{"formula": "potassium tetrafluorogallate", "sg": "I-4m2", "xc": "DFT (PBE)", "hole eff. mass (directional harmonic avg.) [m₀]": 4.017}
{"formula": "GaAlN2", "sg": "Cm", "case": "+1% uniaxial strain along [010], other dimensions held", "xc": "DFT-LDA", "hole eff. mass (directional harmonic avg.) [m₀]": 0.590}
{"formula": "LaSc2LuO6", "sg": "R3", "xc": "r2SCAN+D3(BJ)-ATM", "remark": "doubtful", "hole eff. mass (directional harmonic avg.) [m₀]": 2.358}
{"formula": "CuBiPCl", "sg": "P3m1", "xc": "DFT-LDA", "hole eff. mass (directional harmonic avg.) [m₀]": 0.508}
{"formula": "MgPbSn2O6", "sg": "R3", "xc": "mBJ", "hole eff. mass (directional harmonic avg.) [m₀]": 2.286}
{"formula": "HfZr4O10", "sg": "R-3m", "case": "at 20 GPa", "xc": "DFT (PBEsol)", "hole eff. mass (directional harmonic avg.) [m₀]": 0.702}
{"formula": "sulvanite-type copper tantalum selenide", "case": "+2.4% uniaxial strain along [111]", "xc": "r2SCAN+D3(BJ)", "hole eff. mass (directional harmonic avg.) [m₀]": 0.642, "E_strain [meV atom⁻¹]": 2.148, "uniaxial stress σ (positive in tension) [GPa]": 1.301}
{"formula": "WSSe", "sg": "P-3m1", "case": "-2% biaxial strain in the (0001) plane", "xc": "GFN1-xTB (tight binding)", "hole eff. mass (directional harmonic avg.) [m₀]": 0.854, "E_strain [meV atom⁻¹]": 10.17, "direction-averaged in-plane stress σip (positive for tension) [GPa]": -4.743}
{"formula": "InGaAlAs3", "sg": "P3m1", "xc": "DFT (PBE)", "remark": "doubtful: the gap is so narrow that the bands may be inverted", "hole eff. mass (directional harmonic avg.) [m₀]": 0.068}
{"formula": "Na2H3CO4F", "sg": "P2_1/m", "case": "+2% biaxial strain in the (010) plane, other dimensions held", "xc": "PBE+D3(BJ)", "remark": "doubtful", "hole eff. mass (directional harmonic avg.) [m₀]": 6.366}
{"formula": "vacancy-ordered double perovskite cesium hexaiodoplatinate", "xc": "r2SCAN meta-GGA", "remark": "doubtful", "hole eff. mass (directional harmonic avg.) [m₀]": 0.920}
{"formula": "B2NP", "sg": "P3m1", "xc": "BLYP", "hole eff. mass (directional harmonic avg.) [m₀]": 0.362}
{"formula": "bütschliite K2CaC2O6", "xc": "vdW-DF-cx", "hole eff. mass (directional harmonic avg.) [m₀]": 2.226}
{"formula": "α-aluminium arsenate", "case": "+1.5% biaxial strain in the (0001) plane", "xc": "DFT (PBEsol)", "remark": "doubtful", "hole eff. mass (directional harmonic avg.) [m₀]": 3.594}
{"formula": "α-quartz silicon dioxide", "sg": "P3_221", "case": "+1% biaxial strain in the (0001) plane, other dimensions held", "xc": "DFT (PBE)", "remark": "doubtful: the differences between the cells may be largely numerical noise or rounding", "hole eff. mass (directional harmonic avg.) [m₀]": 3.266}
{"formula": "Zn2SnGeO6", "sg": "R3", "case": "+1.6% biaxial strain in the (0001) plane, other dimensions held", "xc": "vdW-DF-cx", "remark": "doubtful", "hole eff. mass (directional harmonic avg.) [m₀]": 2.908}
{"formula": "BiAlO3", "sg": "R3m", "xc": "PBEsol+D3(BJ)", "hole eff. mass (directional harmonic avg.) [m₀]": 1.380}
{"formula": "Rb2CaH4", "sg": "I4/mmm", "xc": "DFT (PBEsol)", "hole eff. mass (directional harmonic avg.) [m₀]": 1.365}
{"formula": "cubic double perovskite Sr2GaSbO6", "case": "-1% biaxial strain in the (110) plane", "xc": "RPBE", "remark": "doubtful: the gap is so narrow that the bands may be inverted", "hole eff. mass (directional harmonic avg.) [m₀]": 1.035}
{"formula": "calomel (dimercury dichloride)", "xc": "LDA (VWN)", "hole eff. mass (directional harmonic avg.) [m₀]": 1.191}
{"formula": "rhombohedral tungsten disulphide", "case": "-1.2% biaxial strain in the (0001) plane", "measured": "WS2 (single layer, P63/mmc): hole mass 0.4 m_e (monolayer, film, 110 K, ARPES)", "xc": "GFN1-xTB (tight binding)", "hole eff. mass (directional harmonic avg.) [m₀]": 0.649, "E_strain [meV atom⁻¹]": 3.750, "direction-averaged in-plane stress σip (positive for tension) [GPa]": -3.028}
{"formula": "SrCaTi2O6", "sg": "P4/mmm", "xc": "PBEsol+U", "remark": "doubtful", "hole eff. mass (directional harmonic avg.) [m₀]": 1.121}
{"formula": "Ba3HfZr2O9", "sg": "Cmmm", "xc": "DFT (PBEsol)", "remark": "doubtful", "hole eff. mass (directional harmonic avg.) [m₀]": 1.160}
{"formula": "Cs6ZnSnS6", "sg": "Cm", "case": "-1.2% biaxial strain in the (100) plane", "xc": "DFT (PBEsol)", "remark": "doubtful", "hole eff. mass (directional harmonic avg.) [m₀]": 5.385}
{"formula": "TlO4Cl", "sg": "F-43m", "xc": "DFT-LDA", "remark": "doubtful", "hole eff. mass (directional harmonic avg.) [m₀]": 2.132}
{"formula": "Al3B2P2As3", "sg": "R3m", "xc": "DFT (PBE)", "hole eff. mass (directional harmonic avg.) [m₀]": 0.286}
{"formula": "SrCaZr2O6", "sg": "P4/mmm", "xc": "r2SCAN+rVV10", "remark": "doubtful", "hole eff. mass (directional harmonic avg.) [m₀]": 1.268}
{"formula": "Na2MgSiO4", "sg": "C222_1", "xc": "DFT (PBEsol)", "hole eff. mass (directional harmonic avg.) [m₀]": 3.156}
{"formula": "LN", "sg": "C2/m", "case": "-0.5% uniaxial strain along [010]", "xc": "r2SCAN+rVV10", "remark": "doubtful", "hole eff. mass (directional harmonic avg.) [m₀]": 1.450}
{"formula": "GaAlO3", "sg": "Cm", "case": "-0.5% biaxial strain in the (001) plane", "xc": "DFT (PBE)", "hole eff. mass (directional harmonic avg.) [m₀]": 3.711, "E_strain [meV atom⁻¹]": 0.664, "direction-averaged in-plane stress σip (positive for tension) [GPa]": -1.741}
{"formula": "CsH2PO3Te", "sg": "Cm", "xc": "r2SCAN meta-GGA", "remark": "doubtful", "hole eff. mass (directional harmonic avg.) [m₀]": 1.385}
{"formula": "GaSc2BN4", "sg": "Pm", "case": "on the lattice of GaAl2BN4", "xc": "DFT (PBE)", "hole eff. mass (directional harmonic avg.) [m₀]": 1.372}